Hf2InC MAX phase (space group P63/mmc), at 8 GPa by r2SCAN -> mean atomic volume 16.7 Å3/atom
tantalum disilicide (space group No. 70) by r2SCAN -> mean atomic volume 14.6 Å3/atom; vs observed: TaSi2 (P6422): volume 14.47 Å³/atom (diffraction)
Ti3Mo3PdAl (space group No. 146) by PBEsol -> mean atomic volume 15.3 Å3/atom
TaNb2Cr2Mo (space group No. 65), (010) plane strained biaxially by -2.4% by CHGNet 0.3.0 (machine-learned potential) -> mean atomic volume 15.5 Å3/atom
ScTi2PdN (space group No. 140) by LDA -> mean atomic volume 13.8 Å3/atom
Pd3In (space group No. 221), +1.6% axial strain in the [110] direction by r2SCAN -> mean atomic volume 16.0 Å3/atom
Rb3NaI8 (space group Cm) by vdW-DF3-opt2 -> mean atomic volume 46.8 Å3/atom
HfZr2Ru3 (space group P4/mmm), -4.5% uniaxial strain along [001] by AM05 -> mean atomic volume 16.4 Å3/atom
MgYInSiO6 (space group No. 146) by r²SCAN+rVV10 -> mean atomic volume 10.1 Å3/atom
HfIrAu2 (space group No. 123) by PET-OMAD-S (machine-learned potential) -> mean atomic volume 16.5 Å3/atom
platinum(II) sulfide (space group No. 84), (001) plane strained biaxially by -0.75% by SevenNet-l3i5 (machine-learned potential) -> mean atomic volume 17.4 Å3/atom; vs observed: unstrained PtS (P42/mmc): volume 18.36 Å³/atom (diffraction)
Ba2CuNiGe6 (space group No. 38), P = 2 GPa by r2SCAN -> mean atomic volume 20.2 Å3/atom
Lu2BiPO8 (space group No. 5) by PBEsol -> mean atomic volume 11.7 Å3/atom
Al2B3N5 (space group No. 160) by r2SCAN -> mean atomic volume 7.7 Å3/atom
MnCrB2 (space group No. 38) by HSE06 -> mean atomic volume 8.7 Å3/atom
β-tin by HSE06 -> mean atomic volume 27.3 Å3/atom; vs observed: volume 27.06 Å³/atom (298 K, diffraction)
BaSrMgB2O6 (space group Cm) by r2SCAN -> mean atomic volume 12.0 Å3/atom
Mn2CoGe (space group No. 216) by HSE06 -> mean atomic volume 13.4 Å3/atom
Cs2AuAs (space group No. 63), (001) plane strained biaxially by +0.75% by LDA (remark: doubtful: it relaxed to a cell whose proportions differ from the given one's by over 8%) -> mean atomic volume 32.2 Å3/atom
CeFeGe3 (space group No. 107), +2% axial strain in the [001] direction by r2SCAN -> mean atomic volume 18.1 Å3/atom
titanium digermanide (space group No. 139) by HSEsol -> mean atomic volume 15.5 Å3/atom; vs observed: TiGe2 (Fddd): volume 15.97 Å³/atom (diffraction)
Zr2RhHg (space group P4/mmm) by HSE06 (remark: doubtful: it relaxed to a cell whose proportions differ from the given one's by over 8%) -> mean atomic volume 19.4 Å3/atom
Gd3GaO (space group Pm-3m), -3.6% uniaxial strain along [001] by HSE06 (remark: not the ground state) -> mean atomic volume 21.6 Å3/atom
MgZn2O3 (space group I4/mmm), +0.8% biaxial strain in the (001) plane by PET-MAD-S 1.6 (machine-learned potential) -> mean atomic volume 9.7 Å3/atom
chalcopyrite cadmium germanium arsenide (space group No. 122) by LDA -> mean atomic volume 24.3 Å3/atom
Sr2Al3Ga5S14 (space group P1) by PBEsol -> mean atomic volume 24.0 Å3/atom
V4MoAl (space group No. 123), P = 2 GPa by MACE-MPA-0 (machine-learned potential) -> mean atomic volume 13.8 Å3/atom
NaBa4AgC2O10 (space group I-42m), at 12 GPa by MACE-MPA-0 (machine-learned potential) -> mean atomic volume 13.8 Å3/atom
Li4CuNBrCl (space group No. 44), (010) plane strained biaxially by +1% by WC -> mean atomic volume 16.6 Å3/atom
TiTa5Pt2 (space group P-4m2) by MACE-MPA-0 (machine-learned potential) -> mean atomic volume 17.0 Å3/atom
RbK2NaCl4 (space group P2/m) by PBEsol -> mean atomic volume 29.7 Å3/atom
SrTe (space group P63/mmc), at 1.5 GPa by HSE06 -> mean atomic volume 36.5 Å3/atom